DFT results

According to r2SCAN+rVV10, the GaRh4GeAs2(011) surface (No. 6) has a specific surface energy of 1.58 J/m^2.
According to HSE06, PbSrO3 (No. 148) has a calculated direct gap Eg^dir of 2.98 eV. Experiment gives PbSrO3 (Pnma) a band gap of 1.76 eV (optical).
According to r²SCAN, the D019 SnFe3(0001) surface (No. 194) has an electron work function of 4.53 eV.
According to r²SCAN, Cu4Al4Si7Se10S8 (P1) has an atomic volume of 22.6 Å³ per atom.
According to r2SCAN+rVV10, Sc3CsTe5 (No. 11) has a ΔE for the lowest-energy site swap of two unlike atoms of 3.36 eV.
According to DD-RSH-CAM with spin-orbit coupling, AlBiO3 (No. 26) has a calculated energy gap of 3.46 eV.
According to r²SCAN, Ba8O15 (No. 107) has a modulus of rigidity of 39 GPa and a modulus of elasticity in tension of 99 GPa.
At the r²SCAN level, SnTh4Y2Se12 (No. 12) shows a modulus of rigidity of 12 GPa and a modulus of elasticity in tension of 30 GPa.
According to r²SCAN, Y3TlF10 (No. 225) has a modulus of rigidity of 45 GPa and a modulus of elasticity in tension of 117 GPa.
According to r²SCAN, Cu2Te (No. 12) has an atomic volume of 19.7 Å³ per atom.
At the HSE06 level, HfBaTeSe2 (No. 62) shows a calculated energy gap of 0.99 eV.
At the HSE06 level, NASICON-type NaTi2As3O12 shows a calculated direct gap Eg^dir of 4.33 eV.
According to OFR2, B20 FeGe (No. 198) has a largest atom-resolved magnetic moment of 1.17 μB, a magnetization of 0.50 T, a modulus of the electron spin polarization P(EF) of 78 % and a magnetic energy difference ΔE = E_other − EFM (lowest-energy other order) of 6 meV per magnetic atom. Experimentally, it has an ordered moment of 1 μB (cubic B20, for Fe, quoted from earlier work) and a saturation moment per atom of 0.5 μB (cubic B20).
At the r²SCAN level, Fe5MnGe3 (No. 162) shows a volumetric mass density of 8.10 g cm⁻³, a signed distance to the hull of all other phases (positive above) of 106 meV per atom, an atomisation energy per atom of 4.23 eV per atom and a density of states at the Fermi level of 0.60 per eV per atom.
At the r2SCAN+U level, GaPrO3 (No. 167) shows a volumetric mass density of 7.40 g cm⁻³ and a signed distance to the hull of all other phases (positive above) of 6 meV per atom. In experiments on GaPrO3 (perovskite, Pnma), the density is 7.399 g/cm³ (from unit-cell volume).
According to r²SCAN, TbMoSi (Pmmn) has a B0 of 115 GPa.